Simulation summary

[LDA] Sr₃Bi₂ (tristrontium dibismuthide) [P3̄m1, no. 164] (remark: doubtful: it includes the strain energy of another functional's geometry): energy per atom referenced to the R3̄ structure = 32.96 meV atom⁻¹
[HSE06] SrCF [C2/m, no. 12]: theoretical band gap = 5.02 eV
[PET-OMat-S (machine-learned potential)] TaCo₂ [Fd3̄m, no. 227]: cell volume per atom = 12.6 A^3/atom [experiment: volume = 12.59 Å³/atom (diffraction)]
[r²SCAN] Cu₂HgSnTe₄ [I4̄2m, no. 121], [001] axis strained uniaxially by +1.2%: total energy per atom referenced to zero strain = 0.452 meV atom⁻¹, tension-positive uniaxial stress = 0.441 GPa
[BEEF-vdW] Ti₃Ni₃PtSb₄ [Cm, no. 8], constrained to the Ti₃Ni₃PtBi₄ lattice: electron effective mass = 0.96 m_e
[LDA] TiNi₂Ga [P4/mmm, no. 123]: D(E) averaged from about 0.2 eV below to about 0.2 eV above EF = 0.812 states/eV per atom, mean Fermi speed = 2.617 10⁵ m/s
[HSE06] α-tungsten(VI) oxide [P4/ncc, no. 130], [001] axis strained uniaxially by +1.5%: strong-absorption edge at α = 10 × 10⁴ cm⁻¹ = 3.022 eV, n(589 nm) = 2.655, extinction coefficient k at 589 nm = 0.000, n(193 nm) = 1.773, extinction coefficient k at 193 nm = 1.940 [experiment: unstrained WO3 (P21/c): refractive index = 2.5 (single crystal, 298 K, mean of principal indices, modified Chaulnes method)]
[r²SCAN+D3(BJ)] C3H3IO2 [Cmce], at 1.5 GPa: directional harmonic mean hole mass ⟨1/mh*⟩⁻¹ = 2.429 m_e
[PET-OMat-S (machine-learned potential)] Ba₂SrCu₃As₃ [R32, no. 155], [112̄0] axis strained uniaxially by +0.5%: cell volume per atom = 24.8 A^3/atom
[PET-OMat-S (machine-learned potential)] Pb₂HgSeTe₂ [I4/mmm, no. 139]: elastic tensor component C44 = 11.84 GPa, Voigt-Reuss-Hill Poisson ratio ν_VRH = 0.277, longitudinal sound speed in the polycrystalline material = 2.619 km/s, polycrystalline shear wave velocity = 1.455 km/s, ΘD (elastic) = 150.8 K
[sX-LDA] Mg4CdS4Te [I4/m]: theoretical smallest direct gap = 1.876 eV
[HSE06] cubic perovskite calcium manganite (remark: not the ground state): cell volume per atom = 10.3 A^3/atom
[LDA] Ni (nickel) [Pm3̄n, no. 223]: theoretical band gap = 0.00 eV [experiment: Ni (Fm-3m): band gap = 0 eV (a metal, no gap)]
[optPBE-vdW] MgBi₂Te₄ [R3̄m, no. 166]: electron effective mass = 0.13 m_e
[rev-vdW-DF2] C₆N₄ (tetracyanoethylene) [P2₁/c, no. 14], -0.8% (010) biaxial strain (remark: doubtful): directional harmonic mean hole mass ⟨1/mh*⟩⁻¹ = 1.939 m_e
[PET-OMAD-S (machine-learned potential)] Y₂WMoGe₂C [Cm, no. 8], [001] axis strained uniaxially by +3%: total energy per atom referenced to zero strain = 4.211 meV atom⁻¹, tension-positive uniaxial stress = 2.450 GPa
[HSE06] SnB₂VO₆ [R3̄, no. 148], [0001] axis strained uniaxially by -2.4%: a-axis length = 4.891 angstrom, lattice parameter c = 15.62 angstrom, crystal density = 4.420 g/cm^3, mean nearest-neighbor separation = 1.542 angstrom, minimum distance from V to its nearest neighbors = 1.921 angstrom, first-shell V bond distance (max.) = 1.921 angstrom
[r²SCAN+D3(BJ)] TiPt₂S₅Se [Cm, no. 8], [100] axis strained uniaxially by -0.75%: cell volume per atom = 19.3 A^3/atom
[r²SCAN] In₇NAs₃P₃ [R3m, no. 160]: formation energy from the elements = -0.24 eV atom⁻¹
[r²SCAN] CoPtGe₈ [C222, no. 21]: crystal density = 8.258 g/cm^3, mean nearest-neighbor separation = 2.452 angstrom, a-axis length = 5.750 angstrom, b = 10.21 angstrom, lattice parameter c = 5.719 angstrom, average distance from the Ge site to its 2 nearest neighbors = 2.514 angstrom
[rVV10] WS₂ (tungsten disulfide) [R3̄m, no. 166]: D(E) averaged from about 0.2 eV below to about 0.2 eV above EF = 0.427 states/eV per atom, mean Fermi speed = 4.333 10⁵ m/s, arithmetic mean of the Voigt and Reuss shear moduli = 35.95 GPa, Hill-averaged Young's modulus = 87.28 GPa, elastic tensor component C11 = 165.5 GPa, elastic tensor component C12 = 5.26 GPa [experiment: WS2 (P63/mmc): Young's modulus = 302.4 GPa (monolayer)]
[mBJ] Ba₂CdSe₂F₂ [P4̄m2, no. 115]: directional harmonic mean hole mass ⟨1/mh*⟩⁻¹ = 1.232 m_e, median optical transition energy = 6.704 eV
[HSE06] Co₂NiCu [P4mm, no. 99] (remark: doubtful: it includes the strain energy of another functional's geometry): formation energy from the elements = 0.03 eV atom⁻¹
[PBEsol] GdScP₂ [R3̄m, no. 166]: D(E) averaged from about 0.2 eV below to about 0.2 eV above EF = 0.136 states/eV per atom, electron spin polarization in an energy window around EF = 8.04 %, largest single-site spin moment (m_max) = 6.789 μ_B